DFT results

## C15 Ni2Sc
r2SCAN results
atomic volume: 13.4 Å3/atom
experiment: volume 13.72 Å³/atom (diffraction)

## tetragonal BiGaSn in I4mm, -1% biaxial strain parallel to (100)
PBEsol results
atomic volume: 24.7 Å3/atom

## orthorhombic La3NbO7 in Cmcm
HSE06 results
calculated band gap: 4.47 eV
experiment: La3NbO7 (phase not stated): band gap 3.9 eV (powder)

## triclinic C10H6S2 in P-1, pressure: 0.5 GPa
PBEsol+D3(BJ) results
calculated direct band gap: 2.479 eV

## orthorhombic Co5Cu7 in Cmmm
PBEsol results
remark: without LO-TO splitting
highest-frequency Γ mode without LO–TO splitting: 283 cm^-1

## orthorhombic ClGeH2I in Pna2_1
r²SCAN+D3(BJ) results
calculated band gap: 3.79 eV

## triclinic C17H22B10 in P-1, pressure: 1 GPa
HSE06+D3 results
calculated band gap: 2.64 eV

## monoclinic CMoSi2TiY2 in Cm, Cm site ordering, fraction of unlike pairs = 100%
PBEsol+DMFT results
max. long-lived d moment (PM state): 0.141 Bohr magnetons
maximum equal-time d-shell moment: 1.724 Bohr magnetons
m*/m_band: 1.089